## Pt2TiS2Se4, 2D sheet
r²SCAN results
directionally averaged hole effective mass (harmonic mean): 0.346 m_e

## orthorhombic InNi2Sb (Immm), at 2 gigapascals
GGA-PBE results
distance from Ni to its farthest first-shell neighbor: 3.187 Å
ΔV/V: -2.013 %

## trigonal AlIn2Sb3 (P3m1)
WC results
remark: doubtful: the gap is so narrow that the bands may be crossed or inverted
calculated minimum direct band gap: 0.094 eV

## TiNbO4 (I-4m2)
SCAN results
magnetic moment per atom: 0.1 μ_B/atom

## tetragonal ZnSnSe2 (I4/mcm)
GGA-PBEsol results
formation energy from the elements: -0.1 eV atom⁻¹

## tetragonal HgCu2SiSe4 (I-4), at 1 gigapascals
GGA-PBEsol results
ΔV/V: -1.358 %

## Sn2ZnO3, 2D sheet
GGA-PBE results
CBM effective mass: 0.53 m_e

## tetragonal Ta2HfC3 (I4/mmm), [100] axis strained uniaxially by -0.8%
GGA-PBEsol results
density of states within about 0.2 eV of the Fermi energy: 0.286 states/eV per atom
energy relative to the unstrained structure: 1.061 meV per atom
uniaxial normal stress (compression negative): -3.924 GPa

## rhombohedral VPbN2 (R-3m), at 12 gigapascals
GGA-PBEsol results
atomic volume: 12 Å^3/atom

## hexagonal Mn2SrBaO6 (P-6m2), ferromagnetic
r²SCAN results
maximum local spin moment: 2.806 Bohr magnetons

## tetragonal SnPbCa2F8 (P4mm)
PBE+D3(BJ) results
atomic volume: 15 Å^3/atom

## TiMoCoAl (Pmmm), -3% biaxial strain in the (010) plane
GGA-PBE results
atomic volume: 14 Å^3/atom

## tetragonal Ni8CO (P4/mmm), [001] axis strained uniaxially by +2%
PET-OMat-S (machine-learned potential) results
atomic volume: 11 Å^3/atom

## tetragonal Ti2LaKO6 (P4/mmm), under biaxial strain of -2.4% in the (001) plane
GGA-PBEsol results
energy relative to the unstrained structure: 15.88 meV per atom
average in-plane stress (tensile positive): -9.000 GPa

## orthorhombic ZrGeO4 (zirconium orthogermanate) (Cmmm)
GGA-PBEsol results
incompressibility: 208 GPa
experiment: ZrGeO4 (I41/a): bulk modulus 238 GPa (high-pressure angle-dispersive powder X-ray diffraction)

## cubic Al3GaN4 (P-43m), under biaxial strain of +1.6% in the (001) plane
PBE+D3 results
CBM effective mass: 0.46 m_e